Simulation summary

Within PET-OMAD-S (machine-learned potential), 2H delafossite copper indium oxide ((0001) biaxial strain, ε = -3%) is found to have a lowest optical phonon at the zone centre (negative if imaginary) of 34.47 cm⁻¹.
Within PET-MAD-S 1.6 (machine-learned potential), ordered In0.5Ga0.5As0.5Sb0.5 (No. 160) is found to have an elastic constant C44 of 24.86 GPa, a Poisson's ratio (Hill average) of 0.270, a Vickers hardness (empirical estimate) of 4.216 GPa, a longitudinal speed of sound in a polycrystal of 4.007 km/s, a transverse speed of sound in a polycrystal of 2.248 km/s and an elastic Debye temperature of 243.4 K.
Within PBEsol+D3(BJ)-ATM, ZrGeO4 (zirconium germanate) (No. 119) (remark: doubtful) is found to have a hole mass (harmonic mean over directions) of 5.072 m_e.
Within PBEsol, TlAuTe2 (No. 119) ((001) biaxial strain, ε = -0.75%) is found to have a strain normal to the (001) plane of 0.822 %.
4H diamond (C) (P63/mmc) (-0.8% uniaxial strain along [0001]) was studied in SCC-DFTB (tight binding), where its energy relative to the unstrained cell equals 1.645 meV/atom and its uniaxial stress, positive in tension equals -11.80 GPa.
Within r²SCAN, Pd3HgC (Pm-3m) is found to have a computed band gap of 0.0 eV.
Ga2CoRe3V2 (No. 160) was studied in MACE-MPA-0 (machine-learned potential), where its shear modulus (Hill average) equals 94.43 GPa, its Young's modulus (Hill average) equals 253.0 GPa, its elastic constant C11 equals 404.0 GPa, its elastic constant C12 equals 202.6 GPa, its elastic constant C13 equals 182.8 GPa and its elastic constant C33 equals 424.1 GPa.
RbC8 (rubidium graphite) (No. 70) was studied in PET-OMAD-S (machine-learned potential), where its volume equals 13 Å³/atom.
MnPt (No. 123) was studied in PBEsol (remark: not the ground state), where its net magnetic moment equals 2.1 μB/atom.
CuInW2O8 (C2/c) (+1.2% biaxial strain in the (100) plane) was studied in PBEsol, where its hole mass (harmonic mean over directions) equals 1.612 m_e, its energy relative to the unstrained cell equals 1.952 meV/atom and its mean in-plane stress, positive in tension equals 2.515 GPa.
Within LDA, CoAg3 (No. 44) (lattice parameters set to Ru3Co values) is found to have a net magnetic moment of 0.3 μB/atom.
Within PBEsol, InScO3 (No. 155) ((0001) biaxial strain, ε = +1%) is found to have a lattice constant a of 5.450 Å, a lattice constant c of 14.28 Å, a density of 5.637 g/cm³, a mean distance to the nearest neighbour of 2.101 Å, a shortest distance from In to its first shell of neighbours of 2.126 Å and a longest distance from In to its first shell of neighbours of 2.272 Å.
AlCu2Ag (No. 166) was studied in PBEsol, where its density of states within about 0.2 eV of the Fermi level equals 0.279 states/eV per atom.
TiTaRu2 (Fm-3m) was studied in r²SCAN, where its lowest optical phonon at the zone centre (negative if imaginary) equals 164.7 cm⁻¹.
Within PBE, CsB2C6 (No. 38) (+0.8% uniaxial deformation along [010]) (remark: doubtful) is found to have an energy relative to the unstrained cell of 0.359 meV/atom.
Within PBE+D3(BJ), PtZrS4 (No. 13) (P = 1 GPa) is found to have a volume of 20 Å³/atom.
CdSnO2 (No. 8) (ordering with Cm symmetry, 100% of pairs unlike) was studied in HSE06@PBE, where its computed band gap equals 1.6 eV.
Ge2ZrHfO6 (Amm2) was studied in PBE, where its volume equals 14 Å³/atom.
TaRu2Ag (Fm-3m) (at 10 GPa) was studied in PBEsol, where its lattice constant a equals 6.149 Å, its density equals 14.02 g/cm³, its mean distance to the nearest neighbour equals 2.663 Å, its shortest distance from Ta to its first shell of neighbours equals 2.663 Å, its longest distance from Ta to its first shell of neighbours equals 2.663 Å and its change in volume equals -3.646 %.
Within PBEsol, Ca2RuO4 (dicalcium ruthenate) (No. 64) ((001) biaxial strain, ε = +1%) (remark: doubtful) is found to have a volume of 12 Å³/atom. In the lab, unstrained Ca2RuO4 (Pbca) shows a volume of 12.69 Å³/atom (diffraction).
Within RPBE, ordered W0.5Mo0.5Co3 (No. 123) is found to have a net magnetic moment of 0.2 μB/atom.
TaNb2VO8 (No. 10) ((100) biaxial strain, ε = -1%) was studied in PBE+U (remark: doubtful: the run may have ended in a false, metastable or unconverged electronic or spin state), where its density of states within about 0.4 eV of the Fermi level equals 0.350 states/eV per atom, its spin polarisation near the Fermi level equals 26.46 % and its largest spin moment on one atom equals 2.197 μB.
Within SevenNet-0+D3(BJ) (machine-learned potential), ordered CuGa0.5In0.5O2 (No. 164) is found to have a formation energy of -1.2 eV/atom.
Cu2Ni (No. 139) ((001) biaxial strain, ε = -0.8%) was studied in PBE, where its strain normal to the (001) plane equals 1.148 %.